Calculated properties

Fe₃Ga, (111)-oriented film, t ≈ 8 Å, outermost Fe atoms replaced with Mn / PBE / calculated band gap 0.0 eV
CdBiS₂Br(010) surface [C2/m, monoclinic], 8.0 Å slab / PBEsol / calculated band gap 1.9 eV
RbKCl₂(110) surface [P4/mmm, tetragonal], 6.3 Å slab / HSEsol / calculated band gap 6.0 eV
TaAsO(010) surface [P2₁/c, monoclinic], 8.4 Å slab / r2SCAN / calculated band gap 0.0 eV
CdAl₅(001) surface [P2/m, monoclinic], 21.6 Å slab / WC / calculated band gap 0.0 eV
GeSc₂SeTe₃(010) surface [Imm2, orthorhombic], 5.8 Å slab / HSE06 / calculated band gap 1.2 eV
NbSeTe [P-3m1], sheet, 1 layer / r2SCAN / calculated band gap 0.0 eV
ilmenite CdTiO3 [R-3] / PBEsol / calculated band gap 3.0 eV [experiment: CdTiO3 (R-3): band gap 4.03 eV (film, 174.85 nm, UV-Vis transmission)]